First-principles data

| formula | space group | case | method | result | experimental value |
|---|---|---|---|---|---|
| AlNiIrTa | P4mm | - | r2SCAN meta-GGA | formation energy -0.65 eV/atom | - |
| zinc blende BeTe | - | ε_[111] = +1%, uniaxial | DFT (PBEsol) | electron effective mass 0.34 m_e | - |
| TiPbO3 | P4mm | +2.25% (001) biaxial strain | GW (G0W0 from PBEsol) | theoretical smallest direct gap 3.511 eV | - |
| MgO | - | - | PBE+D3 | theoretical smallest direct gap 4.784 eV | band gap 8.0 eV (NaCl type) |
| AlInP2 | P-4m2 | ε_[110] = +0.8%, uniaxial | DFT (PBE) | theoretical smallest direct gap 1.545 eV | In0.5Al0.5P (zincblende random alloy, F-43m): smallest direct gap 2.6 eV (film, low-temperature optical absorption) |
| Ca2TeSe | P4/mmm | - | PET-OMAD-S (machine-learned potential) | volume 28.3 Å³/atom | - |
| BeCdSSe | P3m1 | - | HSE06@PBE | theoretical smallest direct gap 2.872 eV | - |
| D022 Al3Ti | I4/mmm | - | DFT (PBEsol) | bulk modulus 112 GPa | bulk modulus 97 GPa (ultrasonic pulse echo) |
| TiAl | P6_3/mmc | - | DFT (PBEsol) | theoretical band gap 0.00 eV | TiAl (P4/mmm): band gap 0 eV (metallic, no gap) |
| SnPbTe2 | P4/mmm | - | r2SCAN meta-GGA | theoretical band gap 0.21 eV | - |
| Heusler Pd2LiGe | Fm-3m | ε_[001] = -3%, uniaxial | DFT (PBEsol) | lowest optical phonon at the zone centre (negative if imaginary) 120.1 cm⁻¹ | - |
| LiNa3Te2 | Pn-3m | - | PET-OMAD-S (machine-learned potential) | transverse speed of sound in a polycrystal 1.649 km/s; elastic Debye temperature 177.6 K | - |